First-principles data

Cd2SSe [R3m], at 3 GPa | Stillinger-Weber (force field) | volume: 25 Å³ per atom
PbCa₂F₆ [P3̄m1] | GGA-PBE | volume: 15 Å³ per atom
SnGeSSe [R3m] | GGA-PBEsol | volume: 23 Å³ per atom
Zn₄CdSSe₄ [R3m] | GGA-PBE | volume: 24 Å³ per atom
Fe4SbP10 [R3m] | GGA-PBE | volume: 17 Å³ per atom
ordered Rb₀.₆Na₀.₄Br [I4/mmm], at 8 GPa | GGA-PBE | volume: 28 Å³ per atom
alpha-germanium selenide, ε_biax = -2% in the (100) plane | LDA | volume: 21 Å³ per atom [lab value: unstrained GeSe (Pnma): volume 22.57 Å³/atom (diffraction)]
TlCu₂Se₂ [I4/mmm], ε_biax = +2.4% in the (100) plane | GGA-PBE | volume: 23 Å³ per atom
zinc-blende InSb [F-43m] | GGA-PBEsol | volume: 34 Å³ per atom [lab value: volume 34.12 Å³/atom (diffraction)]
niobium phosphide [I4₁md], ε_biax = +1.5% in the (001) plane | PET-OMat-S (machine-learned potential) | volume: 16 Å³ per atom
Ba2ZrTiO6 [P4mm] | LDA | volume: 13 Å³ per atom
HfSiC₂ [P4̄m2] | GGA-PBE | volume: 13 Å³ per atom
Sn₄GeS₅Se₅ [P3m1], ε_biax = -1.5% in the (0001) plane | PBE+D3(BJ) | volume: 23 Å³ per atom
SnBaN₂C₂S₂Cl₂ [Pm], ε_biax = +1.6% in the (001) plane | PET-OMat-S (machine-learned potential) | volume: 24 Å³ per atom
Nb₂Li₁₆N₈O [R3̄] | GGA-PBE | volume: 10 Å³ per atom
AlGaB2N4 [P-42m] | MACE-MPA-0 (machine-learned potential) | volume: 8 Å³ per atom
InB₂N₃ [C2/m] | rVV10 | volume: 11 Å³ per atom
HfZr3N4 [Cmmm] | vdW-DF-C09 | volume: 12 Å³ per atom
IrMo [R3̄m] | r²SCAN | volume: 15 Å³ per atom [lab value: IrMo (Pmma): volume 14.64 Å³/atom (diffraction)]
ordered In₀.₅Ga₀.₅Bi [R3m] | GGA-PBE | volume: 37 Å³ per atom
HgCdPBr [Pmm2] | GGA-PBEsol | volume: 29 Å³ per atom
chalcopyrite copper gallium diselenide, at 3 GPa | r²SCAN | volume: 21 Å³ per atom [lab value: CuGaSe2 (I-42d) at ambient pressure: volume 21.76 Å³/atom (293 K, diffraction)]
ordered ZnS₀.₇₅Te₀.₂₅ [Cm] | PET-MAD-S 1.6 (machine-learned potential) | volume: 22 Å³ per atom
Ti₂SnZrPb₂Sr₂O₁₂ [I4mm], ε_biax = -1% in the (110) plane | GGA-PBEsol | volume: 13 Å³ per atom
ZrAl₂SrO₆ [I4̄2m], at 5 GPa | PET-OMat-S (machine-learned potential) | volume: 10 Å³ per atom
AuBi4 [Ccce] | r²SCAN | volume: 30 Å³ per atom
B1 silver fluoride | AM05 | volume: 15 Å³ per atom [lab value: volume 14.89 Å³/atom (diffraction)]
ordered Hf₀.₇₅Zr₀.₂₅O₂ [P4̄2m], -1% [001] uniaxial strain | LDA | volume: 11 Å³ per atom
rock-salt lanthanum nitride [Fm3̄m] | PET-MAD-S 1.6 (machine-learned potential) | volume: 18 Å³ per atom [lab value: volume 18.30 Å³/atom (diffraction)]
Au2NiAg [F-43m] | GGA-PBE | volume: 16 Å³ per atom
SnSi₅Ge₆ [P3m1], ε_biax = -1.5% in the (0001) plane | r²SCAN | volume: 22 Å³ per atom
ZnCdSeTe [I4̄m2] | GGA-PBE | volume: 30 Å³ per atom